Crystal	Symmetry	Case	Functional	Remark	Result	expt.
hexagonal graphite (C)	-	sheet, 5 monolayers	rev-vdW-DF2	doubtful	work function 4.46 eV	C (graphene, P63/mmc): work function = 4.34 eV (monolayer, film)
tetragonal LaCo2Ge2	I4/mmm	-	DFT-PBEsol	-	near-Fermi-level density of states (DOS, window half-width ≈ 0.4 eV) 0.875 states/eV per atom	-
arsenopyrite (FeAsS)	-	(001) slab, 7.9 Å thick layer	PBE+U	doubtful: it includes the strain energy of another functional's geometry	specific surface energy 1.07 J/m²	-
bunsenite (NiO)	-	(110) slab, 7.4 Å thick layer	DFT-PBE	not the ground state; doubtful	net magnetic moment μ 0.39 μB/atom	-
orthorhombic Cu2InAl3	Fmm2	(110) slab, 4.3 Å thick layer	PBEsol+D3(BJ)	-	work function 4.50 eV	-
BaSi	-	(001) film, approximately 10 Å thick	DFT-PBE	-	calculated energy gap 0.00 eV	-
orthorhombic W3Mo2Si10	Fmmm	(010) slab, 7.9 Å thick layer	MACE-MPA-0 (machine-learned potential)	-	specific surface energy 2.31 J/m²	-
tetragonal VTaC2	P4/mmm	(110) slab, 6.5 Å thick layer	DFT-PBE	-	work function 3.76 eV	-